| compound | symmetry | system | functional | volume [Å³/atom] | observed |
|---|---|---|---|---|---|
| AuAg3Mg4 | Im-3m | -1.5% biaxial strain in the (001) plane | MACE-MPA-0 (machine-learned potential) | 18.2 | - |
| GaP | - | - | GFN1-xTB (tight binding) | 22.5 | volume = 20.24 Å³/atom (diffraction) |
| Sc2In3GaN6 | Cm | - | PET-MAD-S 1.6 (machine-learned potential) | 11.6 | - |
| Zn3MgO4 | P4/mmm | - | MACE-MPA-0 (machine-learned potential) | 10.1 | - |
| AlB7P8 | P-6m2 | at 3 GPa | PET-MAD-S 1.6+D3(BJ) (machine-learned potential) | 15.4 | - |
| B1 FeO | - | - | r2SCAN meta-GGA | 9.8 | volume = 10.12 Å³/atom (298 K, diffraction) |
| GaIn2P2Sb | Imm2 | - | DFT (PBEsol) | 26.2 | - |
| RuTiSr2O6 | I4/m | +1.6% biaxial strain in the (001) plane | DFT (PBEsol) | 12.1 | - |